Simulation summary

When Ta4Ra4O11 (P4/mmm) is calculated with r²SCAN+DMFT at 600 K, paramagnetic, the mass enhancement by DMFT is 1.21, the instantaneous local moment by DMFT is 1.48 μB and the paramagnet's gap by DMFT is 0.0 eV.
We ran r²SCAN on Pt5SiSb (P4/mmm) and found that its shear modulus is 25.7 GPa and its Young's modulus is 74 GPa.
When calcite-type FeBO3 (R-3c) is calculated with r²SCAN+U, the shear modulus is 104 GPa and the Young's modulus is 264 GPa. Measurements on FeBO3 (R-3c) find a shear modulus of 115.1 GPa (trigonal, 298 K, Hill average from measured single-crystal stiffnesses, Brillouin scattering).
We ran HSEsol on Sr2CuCrO3S (P4/nmm) and found that its volume is 14 Å³/atom.
When SnLi2S3 (C2/c) is calculated with HSE, the calculated least direct gap is 2.35 eV. In the lab, it shows a band gap of 2.38 eV.
When PtBaH6 (R-3m) is calculated with r²SCAN, the volume is 12 Å³/atom.
We ran r²SCAN on the (1 0 0) surface of Zn2GeSiP4 (I-4) and found that its surface energy is 1.1 J/m2.
When ErBO3 (C2/c) is calculated with HSE, the density is 7.10 g/cm³ and the energy above competing phases is -71 meV/atom.
When Zn2GdKGe2 (P63/mmc) is calculated with r²SCAN, the volume is 24 Å³/atom.
We ran r²SCAN on Nb3NiS6 (P6322) and found that its formation energy is -1.2 eV/atom.
When Sc3VO6 (R-3) is calculated with spin-polarised G0W0@HSE06 (with r²SCAN+U's spin-orbit coupling added), the splitting of the conduction edge between the spins by G0W0 from HSE06 with spin-orbit coupling is 0.96 eV, the band gap by G0W0 from HSE06 with spin-orbit coupling is 3.53 eV and the margin from the conduction edge up to the lowest empty d level by G0W0 from HSE06 with spin-orbit coupling is 0.00 eV.
We ran PBEsol+DMFT at 600 K with a fixed double counting on Co2TaB (P21/c) and found that its magnetic ions' share of the states at the poorer edge of the gap by DMFT, taken as 0 if there is no gap or a wide band sets it is 0.00 %.